TaAsO (space group P2<sub>1</sub>/c) by r²SCAN -> theoretical density 9.704 g/cm^3, mean NN distance 2.198 Å, lattice constant a 6.011 Å, lattice constant b 5.715 Å, length of lattice vector c 5.490 Å, ∠(a, c) of the conventional cell 99.31 deg
ordered Mg<sub>0.5</sub>Zn<sub>0.5</sub>O (space group P3m1), +3% biaxial strain in (0001), no Poisson relaxation by PBE -> effective mass of electrons 0.26 m_0
CoPt<sub>2</sub>Al (space group P3m1), pressure: 10 GPa by optB86b-vdW -> N(E) within ~0.2 eV of E<sub>F</sub> 0.967 states/eV per atom, average Fermi velocity 3.124 10⁵ m/s, degree of spin polarisation around E<sub>F</sub> -41.01 %, highest spin magnetic moment among all atomic sites 1.060 Bohr magnetons
MnHg<sub>2</sub>S<sub>3</sub> (space group I-4m2) by PBEsol -> lattice constant a 4.030 Å, length of lattice vector c 17.19 Å, theoretical density 6.569 g/cm^3, mean NN distance 2.442 Å
NaCl-type HfC by r²SCAN -> N(E) within ~0.2 eV of E<sub>F</sub> 0.120 states/eV per atom, Hill shear modulus 198.2 GPa, modulus of elasticity (Hill average) 470.8 GPa, elastic stiffness constant C<sub>11</sub> 535.0 GPa, elastic stiffness constant C<sub>12</sub> 109.5 GPa, elastic stiffness constant C<sub>44</sub> 189.0 GPa [measured: shear modulus 195 GPa (B1 NaCl, 298 K), Young's modulus 480 GPa (ceramic), C11 500 GPa (B1 NaCl, 298 K), C12 114 GPa (B1 NaCl, 298 K), C44 180 GPa]
Hf<sub>2</sub>Ta<sub>3</sub>CrC<sub>6</sub> (space group Cm) by PBE -> calculated bandgap 0.00 eV
AlB<sub>3</sub>N<sub>3</sub>P (space group Imm2) by rev-vdW-DF2 -> longest N–neighbour distance in the first coordination sphere 1.453 Å
elpasolite Cs<sub>2</sub>AgSbCl<sub>6</sub>, shear strain of +5.4% between the [110] and [001] directions by PBEsol -> elastic strain energy 2.405 meV per atom, shear stress 0.482 GPa